DFT results

Within WC, ordered NaSi0.75Ge0.25 (Pmm2) ((010) biaxial strain, ε = +0.5%) is found to have a calculated band-gap energy of 0.00 eV. Ga3Zn4CuY2 (P-4m2) was studied in rev-vdW-DF2, where its DOS within ~0.2 eV of E_F equals 0.347 states/eV per atom. Within GW (G0W0@r2SCAN), C2H6Zn (P2_1/c) (at a pressure of 6 GPa) is found to have a calculated E_g (direct) of 6.433 eV. Within HSE, CdZn4S3Se2 (I-4m2) is found to have a calculated band-gap energy of 2.54 eV. ZnLi2GeS4 (Pmn2_1) was studied in HSE, where its calculated band-gap energy equals 3.50 eV. In experiments on ZnLi2GeS4 (α, orthorhombic), the band gap is 4.07 eV. Within HSE, SnPb5S5Se (Pm) ([100] axis strained uniaxially by -1%) is found to have a calculated E_g (direct) of 0.463 eV. AlBN2 (Pmm2) (at a pressure of 2 GPa) was studied in rev-vdW-DF2, where its electron effective mass equals 0.49 m₀. Within GGA-PBEsol, Pt3Rb2S4 (Fmmm) ((001) biaxial strain, ε = -3%) is found to have an a-axis length of 6.190 Å, a b of 10.52 Å, a unit-cell edge length c of 13.27 Å, a D_calc of 6.799 g/cc, a mean nearest-neighbour distance of 2.599 Å and a minimum distance from Rb to its nearest neighbors of 3.528 Å. In experiments on Pt3Rb2S4 (Fmmm), a = 6.39, b = 10.84, c = 13.3 Å (diffraction, on the paper's own axes).